Calculated properties

Calculations on KRbSrZn2Se4 (space group Cm, No. 8) with r²SCAN yield a volume of 29.2 Å³/atom.
Calculations on HfTaC2 (space group R-3m, No. 166) with r²SCAN-L yield a volume of 11.8 Å³/atom.
Calculations on Ca2CuSi (space group Fm-3m, No. 225) with PET-OMAD-S (machine-learned potential) yield a volume of 21.5 Å³/atom.
With GGA-PBEsol, we obtain for MgCdPbZnSe4 (space group I-4, No. 82) (+2% uniaxial strain along [110]) a volume of 28.2 Å³/atom.
Calculations on Re2S3Se (space group Pm, No. 6) with r²SCAN+rVV10 yield a volume of 18.5 Å³/atom.
With DFT-LDA, we obtain for VInO2 (space group R-3m) (remark: doubtful) a volume of 12.0 Å³/atom.
With SOGGA, we obtain for Sc4Au3In (space group R-3m, No. 166) (+2% biaxial strain in the (10-10) plane) a volume of 19.8 Å³/atom.
With rVV10, we obtain for Li2TiI6 (space group R-3, No. 148) a volume of 32.4 Å³/atom.
With HSE, we obtain for zirconium monosulfide (space group P4/nmm, No. 129) a volume of 17.7 Å³/atom. As measured, it has a volume of 19.88 Å³/atom (diffraction).
With PET-MAD-S 1.6 (machine-learned potential), we obtain for YScInN3 (space group P3m1, No. 156) a volume of 12.8 Å³/atom.
With MACE-MPA-0 (machine-learned potential), we obtain for CaBiPO6 (space group P312, No. 149) a volume of 12.8 Å³/atom.
Calculations on BaAuO2 (space group C2/m, No. 12) with r²SCAN+D4 yield a volume of 17.9 Å³/atom.
With rVV10, we obtain for As2Sb2S3Te3 (space group R-3m, No. 166) a volume of 26.9 Å³/atom.
Calculations on Bi4Se3O4 (space group Amm2, No. 38) with HSE yield a volume of 19.7 Å³/atom.
With PET-OMat-S (machine-learned potential), we obtain for CoCd3O4 (space group Pmmm, No. 47) a volume of 12.8 Å³/atom.
Calculations on Pt6SnPb5 (space group R32) (-0.75% biaxial strain in the (0001) plane) with rev-vdW-DF2 yield a volume of 22.7 Å³/atom.
Calculations on Si2GeSn (space group P3m1, No. 156) (-1% biaxial strain in the (10-10) plane) with GFN1-xTB (tight binding) yield a volume of 24.3 Å³/atom.
With HSE, we obtain for W2NiAl3 (space group R-3m, No. 166) a volume of 13.6 Å³/atom.
With HSE, we obtain for Ca3Al2As4 (space group C2/c) (-1.2% biaxial strain in the (010) plane) a volume of 23.8 Å³/atom.
Calculations on SrNiGa3 (space group I4mm) with GGA-PBEsol yield a volume of 18.7 Å³/atom.
With MS2, we obtain for LiZrRhPb (space group F-43m) a volume of 17.1 Å³/atom.
With r²SCAN+SOC, we obtain for TiV2Ga3 (space group Cmmm, No. 65) (+1.2% uniaxial strain along [010]) a volume of 14.3 Å³/atom.
Calculations on Na2YInO4 (space group P2/m) with SevenNet-l3i5 (machine-learned potential) yield a volume of 13.6 Å³/atom.
With PBEsol+D3(BJ), we obtain for Cs2Rb2TeHI (space group Imm2, No. 44) a volume of 39.4 Å³/atom.